rev-vdW-DF2 gives monoclinic C10H8As3O6Nb (C2) a calculated energy gap of 1.61 eV.
AM05 gives monoclinic Mg4HgO5 (C2/m) a calculated energy gap of 1.48 eV.
PBEsol+D3(BJ) gives orthorhombic SrAsF (Cmcm) a calculated energy gap of 0.00 eV.
HSE06 predicts that hexagonal Hf2CAs (P63/mmc) (-2% equibiaxial strain in (0001)) has a calculated energy gap of 0.00 eV.
In experiments on GeSb4Te7 (amorphous), the optical gap is 0.5 eV (film, optical transmission). LDA gives trigonal GST-147 (+6.75% shear, axes [11-20] and [1-100]) a calculated energy gap of 0.00 eV.
HSE06 gives monoclinic KNaUCl6 (Cm) a calculated energy gap of 3.23 eV.
HSE06 predicts that rhombohedral Sr2CoGe (R3m) (with the lattice vectors of Sr2IrGe) has a calculated energy gap of 0.00 eV.
LDA (VWN) gives hexagonal lithium niobite (P63/mmc) a calculated energy gap of 1.66 eV.
HSE06+D3(BJ) gives trigonal HfZrMo2N4 (P3m1) a calculated energy gap of 0.00 eV.
Experimentally, unstrained Mo5Ge3 (I4/mcm) has a band gap of 0 eV (metallic, no gap). HSE06 predicts that tetragonal Mo5Ge3 (I4/mcm) (+1.5% [001] uniaxial strain) has a calculated energy gap of 0.00 eV.
r2SCAN+D3(BJ) predicts that SnPt2S2Se4 (P3m1) (+2.4% uniaxial strain along [1-100]) has a calculated energy gap of 0.00 eV.
GW (G0W0 from r2SCAN) gives monoclinic In3Al3As4P2 (Cm) (pressure: 0.5 GPa) a calculated energy gap of 1.79 eV.
HSE06 predicts that monoclinic Ga2AlPS3 (Cm) has a calculated energy gap of 2.22 eV.
In experiments on GeSe2 (P21/c) at ambient pressure, the band gap is 2.74 eV (at an unstated temperature). HSE06 gives tetragonal germanium diselenide (I-42d) (pressure: 6 GPa) a calculated energy gap of 1.64 eV.
optB88-vdW gives tetragonal Cs2AlH5 (P4/mmm) a calculated energy gap of 2.06 eV.
mBEEF gives rhombohedral Ti3FeS6 (R-3) a calculated energy gap of 0.00 eV.
HSE06 predicts that NiAs-type scandium monotelluride (-2.4% [11-20] uniaxial strain) has a calculated energy gap of 0.00 eV.
r²SCAN predicts that Cs2RbFeF6 (I4/m) (spins alternating (001) planes) has a calculated energy gap of 2.74 eV.
M08-SO predicts that orthorhombic Ba2HgAs2 (Cmc21) ((001) in-plane biaxial strain of -2.4%, no out-of-plane cell relaxation) has a calculated energy gap of 1.92 eV.
r²SCAN predicts that Ru2Ir2Co (R3m) has a calculated energy gap of 0.00 eV.
HSE06 gives trigonal In2Al2SbAs3 (P3m1) a calculated energy gap of 0.81 eV.
r²SCAN gives tetragonal TaNbW2Ru4Co8 (I4mm) a calculated energy gap of 0.00 eV.
HSE06 gives rhombohedral RaSrSTe (R3m) a calculated energy gap of 2.50 eV.
HSE06 predicts that MgZnSc4Se8 (F-43m) has a calculated energy gap of 1.47 eV.
HSE12 gives orthorhombic Pb4SeS3 (Cmmm) a calculated energy gap of 0.96 eV.
rev-vdW-DF2 predicts that trigonal ZnAl2GeO6 (P-3m1) (with the lattice vectors of ZnGa2GeO6) has a calculated energy gap of 0.00 eV.
HSE06 predicts that monoclinic Be2ZnCd2SSe4 (Cm) (Cm ordering, 67% unlike pairs) has a calculated energy gap of 2.55 eV.
M06-SX predicts that monoclinic Pb6S5Se (C2/m) (-1.6% [100] uniaxial strain) has a calculated energy gap of 0.73 eV.
HSE06 gives tetragonal CaLaN (P4/nmm) (with the lattice vectors of BaLaN) a calculated energy gap of 0.00 eV.
sX-LDA predicts that tetragonal PdNiSi2 (P4mm) has a calculated energy gap of 0.00 eV.
HSE06 predicts that tetragonal Mg3Cd2ZnS6 (P-4m2) has a calculated energy gap of 3.32 eV.
LDA predicts that tetragonal Ti3Pd5 (P4/mmm) has a calculated energy gap of 0.00 eV.